r²SCAN run on Hf6CN2 (P-31m) finished: compression modulus = 191 GPa
r2SCAN+rVV10 run on As2TeSe2 (C2/m) finished: compression modulus = 27 GPa
r2SCAN+rVV10 run on HgPdSr2 (Fm-3m) finished: compression modulus = 42 GPa
r²SCAN run on GaNiY2Si5 (Amm2) finished: compression modulus = 95 GPa
r²SCAN run on rosiaite (PbSb2O6) finished: compression modulus = 106 GPa
r²SCAN run on ZrCuKS3 (Cmcm) finished: compression modulus = 44 GPa
r2SCAN+rVV10 run on Ta2CoSi2 (C2/m) finished: compression modulus = 234 GPa
r²SCAN run on Pt4SeS3 (I-42m) finished: compression modulus = 136 GPa
r2SCAN+rVV10 run on Zn2MgTe3 (Cmc21) finished: compression modulus = 47 GPa
r²SCAN run on Ni2B (Pnma) finished: compression modulus = 272 GPa [expt.: Ni2B (I4/mcm): bulk modulus 236.8 GPa (powder, high-pressure X-ray diffraction)]
r2SCAN+rVV10 run on Ba3Ge2Sb4 (P21/c) finished: compression modulus = 35 GPa
r²SCAN run on Cu2GeTeS2 (Cc) finished: compression modulus = 69 GPa